Calculated properties

At the r2SCAN+D3(BJ) level, a sheet of MoVO$_{5}$ (No. 85) (1 monolayer) shows a maximum local spin moment of 0.629 μ_B.

According to GGA-PBE, Al replacing B in LiB$_{2}$C$_{4}$ (No. 65) (on 1 of 8 sublattice sites) has a ΔE$_{sub}$ of 1.94 eV.

At the LDA level, a (100) slab of Ni$_{3}$Ru (No. 59) (thickness t = 8.2 Å) shows a DOS near E$_{F}$ (about ±0.2 eV) of 1.738 states/eV per atom.

At the GGA-PBEsol level, Li$_{3}$NaC$_{2}$O$_{6}$ (No. 12) shows a highest phonon frequency at q = 0 for the cell used in the calculation of 1474 cm^-1.

At the GGA-PBE level, a (100) slab of NbMnO$_{4}$ (No. 119) (thickness t = 5.9 Å) shows an average nearest-neighbor distance of 1.869 Å, a vertical distance between the film's topmost and bottommost nuclei of 5.992 Å and a separation of the closest pair of atoms of 1.720 Å.

According to SCAN, Ge2SSe (Pmc21) has a computed minimum vertical band gap of 1.242 eV. Measurements on Ge2SSe (alloy, Pnma) find a smallest direct gap of 1.38 eV (polarised absorption and photoreflectance).

At the HSE06@PBE level, a sheet of Bi$_{2}$Sb$_{2}$S$_{3}$Te$_{2}$Se (No. 8) (2-layer-thick film) (remark: doubtful) shows an E$_{vac}$ − E$_{VBM}$ of 5.02 eV.

At the GGA-PBEsol level, a (11$\bar{2}$0) slab of YLaO$_{3}$ (No. 156) (thickness t = 3.8 Å) shows an E$_{vac}$ − E$_{VBM}$ of 4.44 eV.